Calculated properties

magnesium nickel cobalt oxide Mg14NiCoO16 (space group No. 47), at 600 K / r2SCAN+U / κ_L along a in a single 100 nm grain: 9.3 W/m-K / intragranular κ_lat along the b axis (grain size 100 nm): 9.3 W/m-K / phonon thermal conductivity in the c direction inside one 100 nm grain: 8.2 W/m-K
AgInGeS4 (space group I-4), electrons / HSE06 + spin-orbit coupling / S at carrier concentration 1e+18 cm⁻³ and T = 900 K: -470 uV/K / S at carrier concentration 1e+19 cm⁻³ and T = 900 K: -276 uV/K / S at carrier concentration 1e+20 cm⁻³ and T = 900 K: -112 uV/K
zirconium ruthenium palladium antimonide Zr2RuPdSb2 (space group No. 122) / HSE06 + spin-orbit coupling / relaxation-time-normalized electrical conductivity of the undoped crystal at 600 K: 0.00011 ×10¹⁸ per Ω m s / relaxation-time-normalized electrical conductivity of the undoped crystal at 900 K: 0.0091 ×10¹⁸ per Ω m s
Pd2Si (palladium silicide) (space group No. 189) / r2SCAN / free-carrier plasma frequency: 4.5 eV / rms Fermi velocity √⟨v_F²⟩: 0.76 ×10⁶ m/s / total DOS at the Fermi level (both spins): 0.19 per eV per atom / electron–phonon mass-enhancement parameter λ: 0.36 / electron-phonon coupling parameter for transport: 0.40 / λ_tr-weighted median phonon energy: 7.7 meV [measured: plasma energy 2.8 eV (Drude fit to optical constants)]